Computed values

formula	space group	case	measured	functional	remark	result
LuInI6	C2, monoclinic	-	-	HSE06+D3	-	average layer spacing d_avg 7.151 Å
RuCo3Ni3	R3m, rhombohedral	(11-20)-oriented surface, 5.0 Å film	-	DFT-PBEsol	-	net magnetization 1.01 Bohr magnetons per atom
Hf2Ni9Al	P4/mmm, tetragonal	neutral aluminum vacancy (VAl), 48-atom cell	-	r2SCAN+rVV10	-	average DOS within approximately ±0.4 eV of the Fermi level 0.563 states/eV per atom; spin polarization near the Fermi level -37.71 %; total magnetic moment per cell 4.47 μ_B; largest local spin magnetic moment μ_spin 0.481 μ_B
Hf3Ru2Ir	P4/mmm, tetragonal	(101)-oriented surface, 9.2 Å film	-	r2SCAN+SOC	-	work function 3.50 eV
Cs3RbNa2As2	P3m1, trigonal	(11-20)-oriented surface, 13.5 Å film	-	DFT-PBEsol	doubtful: the gap is so narrow that the bands may be crossed or inverted	theoretical band gap 0.11 eV
YSc5Ga6O18	P3, trigonal	-	-	DFT (r2SCAN)	-	formation energy referenced to the P63cm phases of YGaO3 and ScGaO3 2.224 meV per atom
HfZrTaSi6	P2, monoclinic	tungsten on the tantalum site (WTa), 1 in 4	-	DFT-PBEsol	-	average DOS within approximately ±0.4 eV of the Fermi level 0.268 states/eV per atom
La6BiSe5	C2/m, monoclinic	tellurium on the selenium site (TeSe) (site 1 of 3), 1 in 15	-	hybrid DFT (HSE06)	-	average DOS within approximately ±0.4 eV of the Fermi level 0.458 states/eV per atom
W2TiMoTe8	P-6m2	neutral W vacancy, 36-atom cell, from the pure elements	-	r2SCAN+rVV10	-	defect formation enthalpy ΔHf 3.19 eV
zincblende InN	-	nickel on the indium site (NiIn), 3.7% Ni	-	BEEF-vdW	doubtful: the moment doesn't fit the electron count, so bands are partly filled on this k-mesh	total magnetic moment per cell 2.748 μ_B; largest local spin magnetic moment μ_spin 1.553 μ_B
LaCu2O4	I41/a	-	-	PBEsol+DMFT	-	largest paramagnetic-state d-shell local moment at long times 0.308 μ_B; largest unscreened (instantaneous) d-shell local moment 0.864 μ_B
Ca6Ag16N	Im-3m, cubic	-	a = 9.784 Å (diffraction)	DFT (r2SCAN)	-	lattice parameter a 9.780 Å
Ba2MnO4	I4/mmm, tetragonal	(001)-oriented surface, 13.1 Å film	-	hybrid DFT (HSE06)	not the ground state	valence band maximum below the vacuum level 3.80 eV
W2MoReS8	Imm2, orthorhombic	neutral sulfur vacancy (VS) (site 1 of 4), 24-atom cell	-	DFT (LDA)	-	average DOS within approximately ±0.4 eV of the Fermi level 0.203 states/eV per atom
SnGe2As4	P-42m, tetragonal	lead on the tin site (PbSn), 1 in 4	-	DFT (r2SCAN)	-	lattice parameter a 5.531 Å; lattice parameter c 5.769 Å; doped-site bond distance d_avg, averaged over the 4 nearest neighbours 2.716 Å; relative change in volume per atom 0.837 %
PbO2	Pnnm, orthorhombic	(010)-oriented surface, 12.5 Å film	-	SCAN+rVV10	doubtful: it includes the strain energy of another functional's geometry	surface energy 1.09 J m-2